## ordered Hg₀.₅Zn₀.₅S (P6₃mc), at p = 3 GPa
r2SCAN meta-GGA results
mh* (harmonic average over directions): 0.308 mₑ

## ordered Ta₀.₂Nb₀.₈P (P6̄m2), (0001)-plane biaxial strain: -2%
DFT (PBEsol) results
relative change in the (0001) interplanar spacing: 1.544 %

## TaWMo (Fmm2), uniaxial strain ε = -3% along [100]
LAK results
density of states within about 0.2 eV of the Fermi energy: 0.442 states/eV per atom
avg. Fermi velocity vF: 7.699 10⁵ m/s

## Ga₄Al₂P₃As₃ (Cm), uniaxial strain ε = +2% along [010]
mBJ results
calculated VBM–CBM gap: 1.7 eV

## NbZr₂TiSi₈ (Amm2)
r2SCAN meta-GGA results
calculated density: 4.850 g/cm^3
average nearest-neighbor distance: 2.531 Å
unit-cell edge length a: 7.260 Å
lattice constant b: 3.603 Å
length of lattice vector c: 14.34 Å
average of the 10 shortest interatomic distances from the Nb site: 2.710 Å

## BiSbS₃, free-standing 2D crystal, in the BiSbSe₃ lattice
DFT (PBE) results
calculated VBM–CBM gap: 0.6 eV

## In2GaP3 (I-4m2), on the lattice of In2GaAs3
MACE-MPA-0 (machine-learned potential) results
elastic constant C44: 35.33 GPa
VRH Poisson's ratio: 0.213
polycrystalline longitudinal sound velocity: 4.457 km s⁻¹
polycrystalline shear wave velocity: 2.692 km s⁻¹
Debye temperature derived from elastic moduli: 292.6 K

## WC-type molybdenum mononitride (P6̄m2), uniaxial strain ε = +1% along [11̄00]
r2SCAN meta-GGA results
mean atomic volume: 10 Å³ per atom
observed: unstrained MoN (P63mc): volume = 10.01 Å³/atom (diffraction)

## ordered Mg₀.₂₅Zn₀.₇₅O (Cm)
HSEsol results
calculated direct band gap: 2.945 eV
observed: Mg0.25Zn0.75O (alloy, wurtzite, P63mc): band gap = 3.8 eV (film, 300 K, optical absorption)

## SrAg₂Si₂ (I4/mmm), at p = 1 GPa
DFT (PBE) results
density of states within about 0.2 eV of the Fermi energy: 0.294 states/eV per atom

## L12 Pt₃Ag (Pm3̄m), (110)-plane biaxial strain: +0.5%
DFT (PBEsol) results
remark: doubtful
avg. Fermi velocity vF: 4.010 10⁵ m/s

## Ca₂ScVO₆ (I4/m), (001)-plane biaxial strain: -1%
r²SCAN+rVV10 results
remark: doubtful
mh* (harmonic average over directions): 0.730 mₑ

## GaBO₂Se (Ima2)
HSE06@PBE results
calculated direct band gap: 2.604 eV

## MgCo₂SnO₆ (Amm2)
PBE+U results
unit-cell edge length a: 3.186 Å
lattice constant b: 7.489 Å
length of lattice vector c: 9.685 Å

## Y₂Sc₂Al₃N₇ (R3̄m)
DFT-LDA results
calculated VBM–CBM gap: 0.2 eV

## Ta6SnGe (Pm-3)
DFT (PBEsol) results
density of states within about 0.2 eV of the Fermi energy: 1.142 states/eV per atom

## In₆P₅As (P3m1)
GFN1-xTB (tight binding) results
mean atomic volume: 27 Å³ per atom

## Cd3HgSe4 (P-43m)
DFT-LDA results
mean atomic volume: 28 Å³ per atom

## Ti₃Ta₃Al₂C₄ (P3̄m1), (0001)-plane biaxial strain: +2.4%
MS2 results
calculated VBM–CBM gap: 0.0 eV

## AlTaO4 (C2/m), -3.6% biaxial strain in the (001) plane
DFT (PBEsol) results
unit-cell edge length a: 11.73 Å
lattice constant b: 3.649 Å
length of lattice vector c: 6.600 Å
calculated density: 6.700 g/cm^3
average nearest-neighbor distance: 1.826 Å
shortest O–X distance (X in the first shell): 1.778 Å
observed: AlTaO4 (C2/m): a = 12.135, b = 3.776, c = 6.449 Å (database entry for the structure in Z. Anorg. Allg. Chem. 596, on the paper's own axes); unstrained AlTaO4 (alumotantite, Pbcn): density = 7.47 g/cm³

## Sr₂CeWS₆ (P4/mmm), in the Ba₂CeWS₆ lattice
DFT (PBEsol) results
remark: doubtful
density of states within about 0.2 eV of the Fermi energy: 0.517 states/eV per atom

## ordered Ge₀.₂₅Si₀.₇₅ (P3m1), (0001)-plane biaxial strain: +1.5%
r2SCAN meta-GGA results
frequency of the lowest Γ-point optical mode (negative values denote imaginary frequencies): 94.13 cm-1

## Fe₃Pd (R3̄m)
WC results
total magnetic moment per atom: 2.1 μB per atom

## rock-salt zirconium mononitride (Fm3̄m)
CHGNet 0.3.0 (machine-learned potential) results
Hill shear modulus: 48.02 GPa
VRH-averaged elastic modulus E: 134.3 GPa
elastic constant C11: 289.9 GPa
elastic constant C12: 185.0 GPa
elastic constant C44: 45.30 GPa
VRH Poisson's ratio: 0.398
observed: shear modulus = 153 GPa (rock salt, average shear modulus), Young's modulus = 510 GPa (fcc), C11 = 471 GPa (rock salt), C12 = 88 GPa (295 K, neutron scattering), C44 = 138 GPa (rock salt), Poisson's ratio = 0.25